With PBE+D3(BJ), we obtain for a nanosheet of 3R-gallium(II) selenide (number of layers: 3) a calculated Eg of 1.25 eV. In experiments on GaSe (R3m), the band gap is 3.5 eV (film, doped, 1 layer, 77 K, Scanning tunnelling spectroscopy).
Calculations on germanium at the antimony position (Ge(Sb)) in CuPt-ordered InAs0.5Sb0.5 [No. 160] (1 of 7 replaced) with DFT-PBEsol yield a lattice constant a of 4.418 Å, a length of lattice vector c of 21.91 Å, a ⟨d⟩ from the doped site to its 4 NNs of 2.603 Å and a per-atom volume change ΔV/V0 of -1.602 %.
With DFT-PBE, we obtain for Ga2CO (11-20) [No. 156] (t_film = 8.3 Å) a work function of 5.03 eV.
With SCAN, we obtain for Cd12Se9Te2S [Cm] a formation energy referenced to the Cm phases of Cd4Se3Te and Cd4Se3S of -2.201 meV atom⁻¹.
With PET-OMat-S (machine-learned potential), we obtain for selenium at the tellurium position (Se(Te)) in ordered Sn0.5Ge0.5S0.5Te0.5 [No. 160] (1 of 7 replaced) a substitution energy of -0.28 eV.
With RPBE, we obtain for ZrTiNiSi3 (010) [No. 38] (t_film = 5.6 Å) a work function of 3.90 eV.
Calculations on a nanosheet of 1T-tantalum(IV) sulfide (number of layers: 3) with PBE+D3(BJ) yield a N(E) within ~0.2 eV of EF of 0.485 states/eV per atom.
With SCAN, we obtain for a neutral interstitial oxygen atom (O(i)) in delta3-molybdenum mononitride (32-atom simulation cell) a N(E) within ~0.4 eV of EF of 0.392 states/eV per atom.
With DFT (LDA), we obtain for a neutral tantalum vacancy defect (Vac(Ta)) in K3Ta2NbO9 [No. 164] (30-atom supercell, referenced to the pure elements) (remark: doubtful: it includes the strain energy of another functional's geometry) an energy of formation of 18.01 eV.
With LAK, we obtain for ordered Sn1.5Si1.5Ge2C [No. 25] a N(E) within ~0.4 eV of EF of 0.102 states/eV per atom.
Calculations on a neutral Mo vacancy in MoGeSi [I4mm] (27-atom cell, from the pure elements) with AM05 (remark: doubtful: it includes the strain energy of another functional's geometry) yield an energy of formation of 3.26 eV.
Calculations on BaCu2As2 (101) [No. 139] (t_film = 7.9 Å) with DFT-PBEsol yield a N(E) within ~0.2 eV of EF of 0.463 states/eV per atom.